First-principles data

DFT-PBEsol gives MnPtNi6 (#25) a density of 11.06 g/cc, a mean nearest-neighbor separation of 2.485 Å, a unit-cell parameter a of 4.094 Å, a b-axis lattice constant of 5.041 Å, a c-axis length of 4.379 Å and a mean distance between the platinum site and the 12 closest atoms of 2.530 Å.
DFT-PBE predicts that palladium diphosphide (PdP2) (#15) has a density of 5.450 g/cc, a mean nearest-neighbor separation of 2.269 Å, a unit-cell parameter a of 6.936 Å, a b-axis lattice constant of 5.889 Å, a c-axis length of 5.909 Å and a lattice parameter β (conventional cell) of 121.8 °. In experiments on PdP2 (C2/c), the density is 5.631 g/cm³ (NiP2 type, calculated from the unit cell).
DFT-PBEsol gives scandium(III) nitride (ScN) (#194) a density of 4.236 g/cc, a mean nearest-neighbor separation of 2.264 Å, a unit-cell parameter a of 3.123 Å, a c-axis length of 5.474 Å and a shortest interatomic distance involving Sc of 2.264 Å. When ScN (cubic, Fm-3m) is measured, the density is 4.21 g/cm³ (theoretical (fully dense) density).
DFT-r2SCAN predicts that cubic barium zirconium oxide (#221) has a density of 6.176 g/cc, a mean nearest-neighbor separation of 2.277 Å, a unit-cell parameter a of 4.205 Å and a mean distance between the barium site and the 4 closest atoms of 2.973 Å. As measured, it has a density of 6.26 g/cm³ (cubic, theoretical (X-ray) density) and a = 4.18 Å (cubic perovskite, single crystal XRD).
DFT-PBEsol predicts that Y2InAs3 (#187) has a density of 5.989 g/cc, a mean nearest-neighbor separation of 2.873 Å, a unit-cell parameter a of 4.019 Å, a c-axis length of 10.26 Å and a mean distance between the indium site and the 6 closest atoms of 2.866 Å.
DFT-PBEsol gives Zn2InAl3O8 (Cm) a density of 5.145 g/cc, a mean nearest-neighbor separation of 1.911 Å, a unit-cell parameter a of 17.06 Å, a b-axis lattice constant of 3.148 Å, a c-axis length of 5.498 Å and a lattice parameter β (conventional cell) of 96.50 °.
DFT-PBEsol gives PbAl2HfO6 (#155) a density of 8.523 g/cc, a mean nearest-neighbor separation of 1.973 Å, a unit-cell parameter a of 5.301 Å, a c-axis length of 12.86 Å and a mean distance between the lead site and the 12 closest atoms of 2.676 Å.
DFT-PBE gives Mn3SnAs (#166) (remark: not the ground state) a density of 6.414 g/cc, a mean nearest-neighbor separation of 2.453 Å, a unit-cell parameter a of 5.500 Å, a c-axis length of 10.62 Å and a mean distance between the arsenic site and the 6 closest atoms of 2.378 Å.
DFT-r2SCAN predicts that GeC2O6 (C222) has a density of 3.391 g/cc, a mean nearest-neighbor separation of 1.418 Å, a unit-cell parameter a of 4.438 Å, a b-axis lattice constant of 8.258 Å, a c-axis length of 5.148 Å and a mean distance between the carbon site and the 4 closest atoms of 1.389 Å.
DFT-PBEsol predicts that tetramanganese nitride (Mn4N) (#221) (remark: doubtful) has a density of 7.731 g/cc, a mean nearest-neighbor separation of 1.997 Å, a unit-cell parameter a of 3.689 Å and an average distance from the Mn site to the atoms in its nearest-neighbour shell of 2.354 Å. In the lab, it shows a density of 6.789 g/cm³ (X-ray density) and a = 3.865 Å (ε, cubic perovskite type).
DFT-PBEsol predicts that Ru2CoNiPt4 (#166) has a density of 16.45 g/cc, a mean nearest-neighbor separation of 2.545 Å, a unit-cell parameter a of 4.276 Å, a c-axis length of 21.04 Å and an average distance from the Pt site to the atoms in its nearest-neighbour shell of 2.759 Å.
DFT-r2SCAN predicts that Hg5S4Se (#8) has a density of 7.489 g/cc, a mean nearest-neighbor separation of 2.578 Å, a unit-cell parameter a of 14.05 Å, a b-axis lattice constant of 4.235 Å, a c-axis length of 10.37 Å and a lattice parameter β (conventional cell) of 119.6 °.